| crystal | symmetry | case | functional | remark | highest zone-center phonon frequency [cm⁻¹] | observed |
|---|---|---|---|---|---|---|
| lithium sulfide (Li2S) | No. 225 | in the unit cell of Li2Se | PBE+D3 | without LO-TO splitting | 325 | unstrained Li2S (Fm-3m): highest zone-centre phonon 373 cm⁻¹ (powder, Raman spectroscopy) |